r2SCAN+rVV10 predicts that NiBr2 in R-3m has a mean atomic volume of 23.3 A^3/atom. Measurements on NiBr2 (R-3m) find a volume of 24.21 Å³/atom (diffraction).
r2SCAN+rVV10 gives TaBiS$_3$ in Pma2, No. 28 a volumetric mass density of 7.56 g/cm3, an energy above the convex hull of competing phases of 47 meV/atom, an energy of cohesion of 4.87 eV/atom and a DOS at E$_F$ of 0.45 per eV per atom.
r²SCAN predicts that Tl5BiO4 in P1 has a mean atomic volume of 25.1 A^3/atom.
r²SCAN predicts that Hf2Ni2Sn in Immm has a heat of formation of -0.43 eV/atom.
an optimally tuned hybrid with spin-orbit coupling predicts that VNaRb$_2$O$_4$ in P2$_1$/m, No. 11 has a computed VBM–CBM gap of 6.88 eV.
HSE predicts that Li2Ag4(CO3)3 in P1 has a computed VBM–CBM gap of 2.47 eV.
HSE gives Na2MgGeTe4 in I-42m a computed smallest direct gap of 0.87 eV.
r2SCAN+U predicts that Li5Cr3O8 in F222 has a maximum on-site magnetic moment of 2.11 μ_B, a spontaneous magnetization of 0.61 T, a spin polarization ratio at the Fermi energy (absolute value) of 100 % and a ferromagnetic stabilization energy relative to the lowest competing magnetic order of 5 meV per magnetic atom.